Simulation summary

SOGGA11 gives cubic ZnPdNiIn (F-43m) (remark: without LO-TO splitting) an ω_max(Γ) of 172 1/cm.
HSE06 hybrid DFT predicts that KNaCu2Se2 (P-3m1) (-1% biaxial strain in the (0001) plane) (remark: without LO-TO splitting) has an ω_max(Γ) of 206 1/cm.
rVV10 predicts that rhombohedral Bi3AsSe6 (R3m) (remark: without LO-TO splitting) has an ω_max(Γ) of 191 1/cm.
BEEF-vdW predicts that orthorhombic ordered Hg0.25Cd0.75O (Pmmm) (uniaxial [010] strain of +1.5%) (remark: without LO-TO splitting) has an ω_max(Γ) of 375 1/cm.
r2SCAN meta-GGA gives InGa4Al2Sb7 (R3m) (remark: without LO-TO splitting) an ω_max(Γ) of 327 1/cm.
PET-OMAD-S (machine-learned potential) gives tetragonal BeGaAlSe4 (I-4) (+1.6% (001) biaxial strain) (remark: without LO-TO splitting) an ω_max(Γ) of 488 1/cm.
PET-OMAD-S (machine-learned potential) predicts that tetragonal MgIn2GeN4 (I-42m) (-0.5% (100) biaxial strain) (remark: without LO-TO splitting) has an ω_max(Γ) of 669 1/cm.
r2SCAN meta-GGA predicts that tetragonal ZnGa2HfN4 (I-42m) (remark: without LO-TO splitting) has an ω_max(Γ) of 741 1/cm.
HSE06 hybrid DFT predicts that tetragonal PdIr7Si4 (I-42m) (remark: without LO-TO splitting) has an ω_max(Γ) of 418 1/cm.
HSE06 hybrid DFT predicts that cubic SrLaCuGa (F-43m) (remark: without LO-TO splitting) has an ω_max(Γ) of 135 1/cm.
HSE06 hybrid DFT gives Cu5Si (R32) (remark: without LO-TO splitting) an ω_max(Γ) of 265 1/cm.
BEEF-vdW predicts that monoclinic ordered Zr0.5Ti0.5Te2Br2 (C2) (remark: without LO-TO splitting) has an ω_max(Γ) of 243 1/cm.
r²SCAN+D3(BJ) gives trigonal nickel diselenide (P-3m1) (-2.4% (0001) biaxial strain) (remark: without LO-TO splitting) an ω_max(Γ) of 290 1/cm.
SevenNet-l3i5+D3(BJ) (machine-learned potential) predicts that tetragonal ZrPtO4 (I4_1md) (remark: without LO-TO splitting) has an ω_max(Γ) of 749 1/cm.
HSE06+D3(BJ) predicts that trigonal Zr3SSe5 (P3m1) (+1% (0001) biaxial strain) (remark: without LO-TO splitting) has an ω_max(Γ) of 325 1/cm.
r2SCAN meta-GGA gives trigonal TiSi3C4 (P3m1) (remark: without LO-TO splitting) an ω_max(Γ) of 875 1/cm.
PET-MAD-S 1.6 (machine-learned potential) predicts that orthorhombic LaScPt2 (Amm2) (keeping the LaYPt2 lattice) (remark: without LO-TO splitting) has an ω_max(Γ) of 158 1/cm.
r2SCAN meta-GGA gives Mg2Cu3S4Te (R3m) (remark: without LO-TO splitting) an ω_max(Γ) of 405 1/cm.
r2SCAN meta-GGA predicts that NaCuHgSnSe4 (I-4) (-2.4% biaxial strain in the (110) plane) (remark: without LO-TO splitting) has an ω_max(Γ) of 243 1/cm.
WC predicts that monoclinic ordered AgGaS0.5Te1.5 (C2) (remark: without LO-TO splitting) has an ω_max(Γ) of 310 1/cm.
r2SCAN meta-GGA gives tetragonal Sr2CuInO3Te (P4/nmm) (remark: without LO-TO splitting) an ω_max(Γ) of 617 1/cm.
GGA-PBEsol gives cubic Ba2ScAuO6 (Fm-3m) (remark: without LO-TO splitting) an ω_max(Γ) of 718 1/cm.
r2SCAN meta-GGA predicts that tetragonal ordered CdGe0.5Si0.5As2 (I-4) (remark: without LO-TO splitting) has an ω_max(Γ) of 376 1/cm.
rVV10 gives tetradymite-type Sb2SeTe2 (R-3m) (remark: without LO-TO splitting) an ω_max(Γ) of 168 1/cm. When it is measured, the highest zone-centre phonon is 168 cm⁻¹ (rhombohedral tetradymite-type, 300 K, polarised micro-Raman).
MACE-MPA-0 (machine-learned potential) predicts that orthorhombic Ta2NbWRu2 (Cmmm) (remark: without LO-TO splitting) has an ω_max(Γ) of 203 1/cm.
r2SCAN meta-GGA gives Ti3VGa2N2 (P3m1) (remark: without LO-TO splitting) an ω_max(Γ) of 610 1/cm.
PET-OMAD-S (machine-learned potential) gives rhombohedral CsInO2 (R-3m) (remark: without LO-TO splitting) an ω_max(Γ) of 442 1/cm.
GGA-PBEsol predicts that YLuHgO2 (I4mm) (remark: without LO-TO splitting) has an ω_max(Γ) of 516 1/cm.
HSE06 hybrid DFT gives trigonal Li2CrO2 (P-3m1) (remark: not the ground state; without LO-TO splitting) an ω_max(Γ) of 833 1/cm.
GGA-PBEsol predicts that triclinic ordered Sr0.5Ca0.5IBr (P-1) (remark: without LO-TO splitting) has an ω_max(Γ) of 178 1/cm.
HSE06 hybrid DFT gives CdS (P3121) (remark: doubtful; without LO-TO splitting) an ω_max(Γ) of 299 1/cm. Measurements on CdS (F-43m) find a highest zone-centre phonon of 246 cm⁻¹ (film, 4.1 nm, 100 K, in situ resonant Raman).
MACE-MPA-0 (machine-learned potential) gives monoclinic Zr2MoTiSi4 (Pm) (remark: without LO-TO splitting) an ω_max(Γ) of 378 1/cm.